Computed values

HSE06+D3(BJ) gives IF3 (Cmc2_1) (under 2 GPa pressure) a V/N of 16 Å^3/atom.
GGA-PBEsol predicts that MgLiP (R-3m) has a V/N of 18 Å^3/atom.
GGA-PBEsol gives ZB InP (uniaxially strained by +1.6% along [110]) a lowest ω_opt(Γ) (< 0 if imaginary) of 292.2 1/cm, a lattice thermal conductivity at 300 K, averaged over x, y and z of 63.56 W m-1 K-1 and an average κ_L at 300 K (isotopically pure) of 64.18 W m-1 K-1. As measured, unstrained InP (zincblende, F-43m) has a thermal conductivity of 0.7 W/(cm K) (300 K).
PET-MAD-S 1.6 (machine-learned potential) predicts that Pt6SnPb5 (R32) (-2.25% biaxial strain in the (0001) plane) has a lowest ω_opt(Γ) (< 0 if imaginary) of 55.80 1/cm.
LDA predicts that LuY3O6 (P3m1) has a theoretical bandgap energy of 4.1 eV.
r²SCAN predicts that Ta5MoSi2 (P-4m2) (remark: doubtful) has a phonon resistivity ρ_ph perpendicular to c at T = 300 K of 130.3 μΩ-cm, a phonon resistivity ρ_ph parallel to c at T = 300 K of 185.3 μΩ-cm, a λ_e-ph of 1.397 and a conduction-electron mean free path at 300 K of 1.231 nm.
GGA-PBEsol predicts that MgPd2Pt (P4/mmm) has a V/N of 15 Å^3/atom.
r²SCAN gives CuMo3 (P2/m) a density of 9.857 g cm⁻³, an average distance from each atom to its closest neighbor of 2.619 Å, a length of lattice vector a of 2.619 Å, a lattice parameter b of 4.412 Å, a c-axis length of 5.200 Å and a conventional-cell β of 99.77 deg.
GGA-PBEsol gives Al4TiIr2 (R-3m) a compression modulus of 172 GPa.
GGA-PBEsol gives TiP4 (C2/m) a longitudinal wave velocity of the polycrystalline aggregate of 7.736 km s⁻¹, an isotropic aggregate V_S of 4.528 km s⁻¹ and a Debye temperature derived from elastic moduli of 587.9 K.
SevenNet-0 (machine-learned potential) gives MnIrV (P6_3/mmc) a V/N of 13 Å^3/atom.
LDA predicts that LuScCs2S4 (P-3m1) has an electron effective mass of 0.57 m₀.
PET-OMat-S (machine-learned potential) predicts that CaZrNb2B8 (Immm) has a modulus of rigidity (Hill average) of 203.0 GPa, an isotropic Young's modulus in the Voigt–Reuss–Hill (VRH) scheme of 465.2 GPa, a Poisson's ratio (Voigt–Reuss–Hill average) of 0.146, a longitudinal wave velocity of the polycrystalline aggregate of 9.391 km s⁻¹, an isotropic aggregate V_S of 6.046 km s⁻¹ and a Debye temperature derived from elastic moduli of 915.5 K.
PET-OMat-S (machine-learned potential) predicts that Ta5Fe (P4/mmm) (remark: without LO-TO splitting) has a top zone-centre optical mode of 215 1/cm.
r²SCAN predicts that Co2B (C2/m) has an electronic DOS in a window of about ±0.2 eV centered on the Fermi energy of 0.675 states/eV per atom, a spin polarisation in the vicinity of the Fermi level of -55.86 % and a highest spin magnetic moment among all atomic sites of 1.458 Bohr magnetons. Experiment gives Co2B (tetragonal CuAl2-type, I4/mcm) an ordered moment of 0.8 μB (for Co).
GGA-PBEsol gives MoZrTa2P4 (Pmm2) a ΔE_f of -1.0 eV per atom.